DFT results

| Formula | Space group | System | Theory | Result | experiment |
|---|---|---|---|---|---|
| chalcopyrite copper indium selenide | I-42d | (100) biaxial strain, ε = +2.4% | DFT (PBEsol) | atomic volume 24.5 Å³ per atom | unstrained CuInSe2 (I-42d): volume 24.30 Å³/atom (293 K, diffraction) |
| Na3BN2 | P2_1/c | (100) biaxial strain, ε = -0.8% | PET-OMat-S (machine-learned potential) | energy relative to the unstrained structure 0.484 meV atom⁻¹; avg. in-plane stress (+ = tension) -0.684 GPa | - |